First-principles data

| compound | space group | case | functional | result | lab value |
|---|---|---|---|---|---|
| B1 hafnium mononitride | - | pressure: 10 GPa | CHGNet 0.3.0 (machine-learned potential) | G_Hill 50.21 GPa; Young's modulus E in the Hill approximation 141.4 GPa; C11 376.0 GPa; C12 199.3 GPa; C44 33.74 GPa; νH 0.409 | HfN (Fm-3m) at ambient pressure: shear modulus 141 GPa (isotropic average), Young's modulus 420 GPa (ceramic, 298 K, 5% porosity), C12 119 GPa (295 K, neutron scattering), C44 150 GPa (295 K, neutron scattering); HfN (cubic, Fm-3m) at ambient pressure: Poisson's ratio 0.25; HfN (rock salt, Fm-3m) at ambient pressure: C11 679 GPa |
| Cs3Bi | Fm-3m | at 2 GPa | DFT (LDA) | G_Hill 8.32 GPa; Young's modulus E in the Hill approximation 22.24 GPa; C11 25.73 GPa; C12 21.25 GPa; C44 18.34 GPa | - |
| tellurium-I | - | - | DFT-PBE | G_Hill 16.06 GPa; Young's modulus E in the Hill approximation 38.94 GPa; C11 31.99 GPa; C12 7.72 GPa; C13 20.69 GPa | shear modulus 16 GPa (trigonal), Young's modulus 41 GPa, C11 32.8 GPa (trigonal, adiabatic), C12 8.45 GPa (single crystal), C13 25 GPa (single crystal, 295 K, sound velocity) |
| MgLiBi | P4/nmm | - | PET-OMat-S (machine-learned potential) | G_Hill 15.95 GPa; Young's modulus E in the Hill approximation 41.69 GPa; C11 60.26 GPa; C12 29.71 GPa; C13 21.41 GPa; C33 58.66 GPa | - |
| PbCu2S2 | I4/mmm | - | PET-OMat-S (machine-learned potential) | G_Hill 10.21 GPa; Young's modulus E in the Hill approximation 29.19 GPa; C11 106.2 GPa; C12 49.09 GPa; C13 51.67 GPa; C33 99.43 GPa | - |
| FMg2MoP2 | P-6m2 | - | PET-MAD-S 1.6 (machine-learned potential) | G_Hill 31.69 GPa; Young's modulus E in the Hill approximation 84.92 GPa; C11 131.8 GPa; C12 33.93 GPa; C13 79.52 GPa; C33 197.0 GPa | - |
| CoNiPt2Si4 | Pm | - | MACE-MPA-0 (machine-learned potential) | G_Hill 77.70 GPa; Young's modulus E in the Hill approximation 204.1 GPa | - |
| ScYN2 | P4/mmm | - | DFT (LDA) | G_Hill 149.9 GPa; Young's modulus E in the Hill approximation 359.7 GPa; C11 394.7 GPa; C12 106.9 GPa; C13 94.58 GPa; C33 413.1 GPa | - |